Calculated properties

With PET-OMat-S (machine-learned potential), we obtain for anticotunnite sodium sulfide a relative energy vs. the P63/mmc polymorph of -63.92 meV atom⁻¹.
With RPBE, we obtain for PtCoSi4 (R-3m) a N(E) within ~0.2 eV of E$_F$ of 0.187 states/eV per atom.
Calculations on SnGeSiSe$_6$ (P2, #3) with DFT-PBEsol yield a shortest bond length from Ge to its first coordination sphere of 2.377 Å and a distance from Ge to its farthest first-shell neighbor of 2.416 Å.
Calculations on δ-tungsten mononitride with DFT-PBE yield a wavenumber of the lowest-lying optical phonon at the Brillouin zone centre (negative if imaginary) of 451.7 cm-1.
Calculations on SrCaH$_4$ (strontium calcium hydride) (Pmn2$_1$, #31) with DFT-PBE yield a V/N of 13.4 Å^3/atom.
With r2SCAN+rVV10, we obtain for Na2Hf3Cl8 (R-3m) a N(E) within ~0.4 eV of E$_F$ of 0.325 states/eV per atom.
Calculations on α-Sr2VO4 (I4/mmm) with DFT-PBEsol yield a V/N of 12.8 Å^3/atom. Measurements on it find a volume of 13.22 Å³/atom (diffraction).
Calculations on Be$_2$Cd$_4$SeTe$_5$ (Pmm2, #25) with PET-MAD-S 1.6 (machine-learned potential) yield a G$_H$ of 19.48 GPa, a polycrystalline Young's modulus (Hill) of 51.15 GPa, a ν (Hill average) of 0.313, a longitudinal sound speed in the polycrystalline material of 3.591 km/s, a transverse sound velocity v$_t$ of the polycrystalline aggregate of 1.874 km/s and an elastic-constant Debye temperature T$_D$ of 201.9 K.
With GW (G0W0@PBE), we obtain for CuAu-ordered GaAlAs$_2$ (P-4m2, #115) (+3% uniaxial strain along [100]) a theoretical energy gap of 1.56 eV.
With WC, we obtain for PbSrTi$_2$O$_6$ (lead strontium titanium oxide) (P4mm, #99) (on the lattice of BaSrTi2O6) a harmonic mean of the directional hole effective masses of 1.508 mₑ.
Calculations on calcium titanate (Amm2, #38) with DFT-PBEsol yield a mass density of 3.918 g/cm^3, a mean nearest-neighbour distance of 1.967 Å, a unit-cell parameter a of 3.827 Å, a lattice constant b of 5.432 Å, a c lattice constant of 5.543 Å and an average distance from the Ca site to its 12 nearest neighbors of 2.747 Å. Experimentally, CaTiO3 (orthorhombic perovskite, Pnma) has a density of 4.03 g/cm³.
With EAM (force field), we obtain for intermetallic Fe$_2$Pd$_3$ (I4/mmm, #139) (remark: doubtful: it relaxed to a cell whose proportions differ from the given one's by over 8%) a wavenumber of the lowest-lying optical phonon at the Brillouin zone centre (negative if imaginary) of 110.3 cm-1.
Calculations on ScAl$_3$B$_2$N$_6$ (P3m1, #156) (at 4 GPa) with DFT (LDA) yield a theoretical energy gap of 2.35 eV.
Calculations on intermetallic W$_3$Ti (Cmmm, #65) (on the lattice of W3Mo) with WC yield a N(E) within ~0.2 eV of E$_F$ of 0.770 states/eV per atom and an average Fermi velocity of 4.708 10⁵ m/s.
Calculations on tetratantalum hafnium pentacarbide (R-3m, #166) (-1% biaxial strain in the (0001) plane) with DFT-PBEsol yield a N(E) within ~0.2 eV of E$_F$ of 0.276 states/eV per atom, an E$_{strained}$ − E$_{unstrained}$ of 4.338 meV atom⁻¹ and a mean biaxial stress (tension positive) of -6.238 GPa.
With DFT-PBE, we obtain for Hf$_3$Ti$_4$N$_7$ (hafnium titanium nitride) (R-3m, #166) (-0.8% biaxial strain in the (0001) plane) a strain component in the direction normal to (0001) of 0.626 %.
With DFT-PBE, we obtain for Sn$_3$Ge$_2$C (Imm2, #44) a theoretical energy gap of 0.00 eV.
Calculations on CsCl-type MnZn with rSCAN yield a N(E) within ~0.4 eV of E$_F$ of 0.355 states/eV per atom and a largest local magnetic moment (spin contribution) of 3.942 μB. In experiments on Mn0.50Zn0.50 (alloy, β1, CsCl type, Pm-3m), the ordered moment is 3.4 μB (for Mn, canted, total Mn moment, neutron diffraction).
With LAK, we obtain for YAlN2 (P4/mmm) a V/N of 12.3 Å^3/atom.
With DFT-PBE, we obtain for tetragonal lead titanate a theoretical minimum direct band gap of 2.381 eV.
Calculations on cubic CaRuO3 (Pm-3m) with DFT-PBE (remark: doubtful) yield a N(E) within ~0.2 eV of E$_F$ of 0.434 states/eV per atom.
With DFT-PBE, we obtain for Ti$_2$CN (Pmm2, #25) (-1.2% biaxial strain in the (100) plane) a N(E) within ~0.2 eV of E$_F$ of 0.754 states/eV per atom, an average Fermi velocity of 2.321 10⁵ m/s, an E$_{strained}$ − E$_{unstrained}$ of 5.108 meV atom⁻¹ and a mean biaxial stress (tension positive) of -6.783 GPa.
With PET-MAD-S 1.6 (machine-learned potential), we obtain for Ga$_2$AlPSb$_2$ (P3m1, #156) a formation energy per atom of -0.26 eV/atom.
With PET-OMat-S (machine-learned potential), we obtain for InBi (P4/nmm) (+2.4% uniaxial strain along [001]) a wavenumber of the lowest-lying optical phonon at the Brillouin zone centre (negative if imaginary) of 31.82 cm-1.